Hf2Ir3Ni3 (Pmmm)
functional: MACE-MPA-0 (machine-learned potential)
frequency of the lowest Γ-point optical mode (negative values denote imaginary frequencies): 93.11 1/cm

tetragonal RuCu3Al intermetallic (I4mm), using the CoCu3Al cell parameters
functional: AM05
mean density of states in a window of roughly ±0.2 eV centred on EF: 0.684 states/eV per atom

HoSCl (Pmmn)
functional: SOGGA
remark: doubtful: the cells may be in different spin or electronic states, so their differences needn't come from the stated change
largest on-site spin moment: 3.770 Bohr magnetons

tetragonal lanthanum iron silicide LaFeSi3 (I4mm)
functional: GGA-PBEsol
V/N: 16.7 Å^3/atom

Ag2ZnSiO4 (Pc), -0.8% biaxial strain in the (001) plane
functional: r²SCAN
electron band mass: 0.34 m0

MnCoGa (I4mm)
functional: PET-OMat-S (machine-learned potential)
frequency of the lowest Γ-point optical mode (negative values denote imaginary frequencies): 193.6 1/cm

CoPt3 (P4/nmm)
functional: MS0
mean density of states in a window of roughly ±0.2 eV centred on EF: 1.357 states/eV per atom
spin polarisation near the Fermi level: -20.97 %
largest on-site spin moment: 2.044 Bohr magnetons
expt.: CoPt3 (Cu3Au type, Pm-3m): ordered moment 1.64 μB (for Co, atomically ordered)

tetragonal TiPt2Al intermetallic (P4/mmm)
functional: rMS-RPBEl
V/N: 14.7 Å^3/atom

rhombohedral ferric telluride (R-3)
functional: LDA
calculated electronic band gap: 0.00 eV

monoclinic lead tin telluride Pb3SnTe4 (C2/m), (001) in-plane biaxial strain of -0.5%
functional: HSE06
calculated electronic band gap: 0.81 eV

cubic PdCu4In intermetallic (F-43m)
functional: rMS-RPBEl
mean density of states in a window of roughly ±0.2 eV centred on EF: 0.328 states/eV per atom

tetragonal uranium cobalt germanide UCo2Ge2 (I4/mmm), (001) in-plane biaxial strain of +0.8%
functional: HSE06
remark: doubtful
V/N: 17.0 Å^3/atom
expt.: unstrained UCo2Ge2 (I4/mmm): volume 15.81 Å³/atom (diffraction)